Formula	Space group	Case	Method	Calculated lowest direct bandgap [eV]	experiment
MgZn2O3	I-4m2	-	PBEsol	1.373	MgZn2O3 (alloy, P63mc): band gap 3.99 eV (film, optical transmission)
hexagonal WO3	P6/mmm	-	PBEsol	1.321	WO3 (P21/c): smallest direct gap 3.5 eV (direct optical gap, photoelectrochemical)
WMoSe4 (tungsten molybdenum selenide)	-	2D slab, in the WMoS4 lattice	HSE06@PBE	1.923	-
BaSrZr2O6	Pmm2	-	HSE06@PBE	5.266	-
Cd5HgS6	P3m1	+1.12% shear strain between [0001] and [11-20]	HSE06@PBE	1.548	-
AsI3	R-3	-	r2SCAN+D3(BJ)	2.434	-
CdZnSnO4 (cadmium zinc tin oxide)	Imma	-	WC	0.314	-
InGa3Se4 (indium gallium selenide)	P3m1	uniaxial strain ∥ [11-20]: +1.5%	GW (G0W0 from PBE)	1.151	-